Computed values

[DFT (PBEsol)] Ca₄Al₃CoO₁₀ (C2): volume per atom = 11.3 Å3/atom
[PET-MAD-S 1.6 (machine-learned potential)] In2PAs (R3m): volume per atom = 27.0 Å3/atom
[DFT (r2SCAN)] Ti₃MoSi₂ (Fmm2): volume per atom = 15.0 Å3/atom
[DFT (r2SCAN)] Ag₂Sc₂S₃Se (C2), ε_biax = -1% in the (001) plane: volume per atom = 24.9 Å3/atom
[AM05] Mo2RhAl9 (P312): volume per atom = 14.8 Å3/atom
[PET-MAD-S 1.6 (machine-learned potential)] La₆SnSiC₂ (Fm3̄m): volume per atom = 27.2 Å3/atom
[r2SCAN+D3(BJ)] gallium(II) telluride (R3m): volume per atom = 30.3 Å3/atom [experiment: GaTe (C2/m): volume 29.94 Å³/atom (diffraction)]
[HSEsol] Li2GeSSe2 (Imm2): volume per atom = 21.6 Å3/atom
[DFT (r2SCAN)] BaAlP₂O₈ (P3̄m1): volume per atom = 13.5 Å3/atom
[HSE06+D3(BJ)] NS₂O (P1̄), under 2 GPa: volume per atom = 16.3 Å3/atom
[r2SCAN+SOC] Mg₃ZnZr₄Bi₄ (I4mm): volume per atom = 24.1 Å3/atom
[DFT (r2SCAN)] yttrium niobate (P2/c): volume per atom = 12.2 Å3/atom [experiment: YNbO4 (C2/c): volume 12.36 Å³/atom (diffraction)]